* Li5BiO (space group F-43m): PBE+D3(BJ) computed bandgap 0.20 eV
* alpha-CsCl, pressurized to 0.5 GPa: GW (G0W0 from LDA) computed bandgap 7.92 eV; vs experiment: CsCl (Pm-3m) at ambient pressure: band gap 8.3 eV
* ZrTiN2 (space group C2/m), [001] axis strained uniaxially by -4.5%: MS2 computed bandgap 0.00 eV
* Pt3Ni4Ge3Si (space group P3m1), biaxial ε_∥ = +0.8%, (0001) plane: PBEsol computed bandgap 0.00 eV
* ZrHfPtSe6 (space group R3): PW91 computed bandgap 0.56 eV
* InGaO3 (space group Cm), [001] axis strained uniaxially by -0.8%: HSE06@PBE computed bandgap 2.76 eV; vs experiment: unstrained InGaO3 (β-Ga2O3 type, C2/m): band gap 3.3 eV (approximate)
* Sr2ZrPbO6 (space group C2/m): HSE06@PBE computed bandgap 3.55 eV
* YNbSe2Te2 (space group P-6m2), pressurized to 6 GPa: rev-vdW-DF2 computed bandgap 0.00 eV
* In2Ga2Se3Te (space group P3m1), strained +1.12% in shear between [11-20] and [1-100]: PBE+D3(BJ) computed bandgap 0.00 eV
* HfSnS4 (space group Imma), (010) biaxial strain, ε_∥ = -2.25%, ε_⊥ = 0: PBE0@PBE computed bandgap 1.56 eV
* BiSbSeTe2 (space group Pm), +1.5% shear strain between [010] and [100]: PBE+D3(BJ) (remark: doubtful: the gap is so narrow that the bands may be crossed or inverted) computed bandgap 0.12 eV
* NaLiV2O6 (space group C2/c): LDA computed bandgap 3.06 eV
* Cs2AgYCl6 (space group Fm-3m), in the Cs2NaYCl6 lattice: HSE06@PBE computed bandgap 5.43 eV
* NaLaBiI (space group P4/mmm): PBE+D3(BJ) computed bandgap 0.00 eV
* Sn2SbNbO6 (space group Pmm2): HSE06 computed bandgap 0.00 eV
* ZnGa2GeO6 (space group I4/m): HSE06@PBE (remark: doubtful: the gap is so narrow that the bands may be crossed or inverted) computed bandgap 0.02 eV